beta-cristobalite-type germanium dioxide (space group I-42d) | TASK | computed band gap: 5.79 eV; vs expt.: GeO2 (rutile, P42/mnm): optical gap = 5.35 eV (direct-allowed transition)
rhombohedral ordered Mg0.5Zn0.5S (space group R3m) | DSH | computed band gap: 4.39 eV
orthorhombic Au3 F2 S1 (space group Immm), +0.8% uniaxial deformation along [100] | HSE06+D3(BJ) | computed band gap: 0.00 eV
HfCuSn (space group P63mc) | DFT-HSE06 | computed band gap: 0.00 eV
KCdSbBr6 (space group P312) | RS-DDH | computed band gap: 4.59 eV
BaBiO3 (space group R3) | DFT (LDA) | computed band gap: 1.69 eV
monoclinic aluminum niobate | DD-PBE0 | computed band gap: 5.94 eV
Zn3Cd2In2S8 (space group F222), -1.2% biaxial strain in the (001) plane | r²SCAN+SOC | computed band gap: 1.74 eV
rock-salt hafnium nitride, +5.4% [110]/[001] shear strain | DFT-HSE06 | computed band gap: 0.00 eV; vs expt.: unstrained HfN (Fm-3m): band gap = 0 eV (a metal, no gap)
monoclinic Mg2 S1 Se3 Te1 Zn3 (space group Cm) | ωB97X | computed band gap: 6.78 eV
NaCl-type magnesium selenide | DFT-HSE06 | computed band gap: 2.65 eV; vs expt.: MgSe (zinc blende, F-43m): band gap = 4.05 eV (300 K)
K2CaCdSb2 (space group P-4m2), -1.2% uniaxial strain along [100] | DFT-r2SCAN | computed band gap: 1.09 eV
orthorhombic Ir1 Ni1 Rh1 Ta1 (space group Pmmm), in the HfIrRhNi lattice | DFT-HSE06 | computed band gap: 0.00 eV
SrGeAs2O8 (space group C2/m) | DFT-HSE06 | computed band gap: 4.96 eV
orthorhombic Mo4 Ta1 Ti3 (space group Pmm2), in the TaW3Mo4 lattice | DFT-HSE06 | computed band gap: 0.00 eV
chalcopyrite lithium indium telluride (space group I-42d), +2.4% equibiaxial strain in (110) | B1WC | computed band gap: 2.10 eV; vs expt.: unstrained LiInTe2 (chalcopyrite, I-42d): band gap = 1.46 eV